First-principles data

crystal	space group	case	method	remark	result	measured
Sr2HfTiO6	P4/mmm	-	r2SCAN0	doubtful: it includes the strain energy of another functional's geometry	total-energy difference E − E(ordered Pmm2) -1.187 meV atom⁻¹	-
γ′-Fe3NiN	-	[110] axis strained by +1.5%, remaining dimensions unchanged	BLYP	-	magnetic moment 1.58 μB per atom	unstrained Fe3NiN (Pm-3m): saturation moment per atom 1.44 μB
barium europium samarium oxide Ba2EuSm4O9	R3	-	PBE+U	-	average volume per atom 18.1 A^3/atom	-
IrPb	Pm-3m	-	PBEsol	without LO-TO splitting	ω_max(Γ) 103 1/cm	-
Fe6SnGe2Si3	P3m1	+3.6% uniaxial strain along [0001]	PBEsol	-	mean transverse strain ε_trans -0.732 %	-
Cd4SSe2Te	P3m1	(0001) plane strained biaxially by +1%	PET-OMat-S (machine-learned potential)	-	average volume per atom 30.8 A^3/atom	-
SnOS	P213	-	PET-MAD-S 1.6 (machine-learned potential)	without LO-TO splitting	ω_max(Γ) 535 1/cm	-
iron arsenide FeAs	Fm-3m	-	PET-OMat-S (machine-learned potential)	not the ground state	total-energy difference E − E_P63/mmc 381.7 meV atom⁻¹	-
yttrium aluminum nitride YAl7N8	P3m1	-	PBE	-	harmonic average of the effective mass of holes over crystal directions 1.093 m_0	-
ScZn2Te3Cl	P-6m2	-	HSE06	-	computed bandgap 0.57 eV	-
In2SeS	P3m1	P = 4.5 GPa	LDA	-	lowest zone-centre optic mode frequency (negative when imaginary) 32.41 1/cm	-
rubidium silver fluoride RbAgF3	Pm-3m	+0.5% strain applied along the [111] axis	r2SCAN	-	average volume per atom 16.5 A^3/atom	unstrained RbAgF3 (I4/mcm): volume 16.94 Å³/atom (diffraction)
M'-YTaO4	P2/c	-1% biaxial strain in the (100) plane	TPSS	-	computed direct band gap 4.538 eV	unstrained YTaO4 (C2/c): optical gap 5.0 eV (single crystal, absorption edge from Tauc plots of polarized transmittance)
zinc-blende InP	F-43m	-	PBE	-	mass per unit volume 4.576 g/cc; mean distance to the closest neighbouring atom 2.580 Å; unit-cell edge length a 5.959 Å; shortest distance between indium and a neighbouring atom 2.580 Å	density 4.78 g/cm³ (single crystal, 298 K), a = 5.87 Å (300 K)
PbSnSeTe	P4/mmm	+3% strain applied along the [100] axis	PET-MAD-S 1.6 (machine-learned potential)	-	energy difference ΔE with respect to the unstrained lattice 3.341 meV atom⁻¹; stress along the uniaxial loading direction (positive for tension) 1.163 GPa	-
GeSi3O8	Pmmm	(001) plane strained biaxially by +1.6%	PBEsol	-	maximum distance from O to its first-shell neighbors 1.886 Å; (001) out-of-plane strain -0.457 %	-
lithium indium telluride LiInTe2	R3m	-	PET-OMat-S (machine-learned potential)	without LO-TO splitting	ω_max(Γ) 339 1/cm	-
PbAs2O6	P-31m	-	PBE	-	average volume per atom 13.3 A^3/atom	-
tungsten nitride WN	P63mc	-	PBEsol	without LO-TO splitting	ω_max(Γ) 730 1/cm	-
CaLaSn2O6	R32	-	MACE-MPA-0 (machine-learned potential)	-	average volume per atom 13.9 A^3/atom	-
PbAlAsSe	P4/mmm	-	PBE	-	computed bandgap 0.00 eV	-
NaLiNb2O6	R3	-	HSE06@PBE	-	computed direct band gap 5.097 eV	-
Au2PbPSb	Amm2	-	PBEsol	-	N(E) within ~0.2 eV of EF 0.357 states/eV per atom	-
potassium niobium oxide KNbO3	Amm2	+2% (100) biaxial strain, out-of-plane dimension fixed	PBEsol	-	energy difference ΔE with respect to the unstrained lattice 6.835 meV atom⁻¹; avg. in-plane stress (+ = tension) 4.193 GPa	-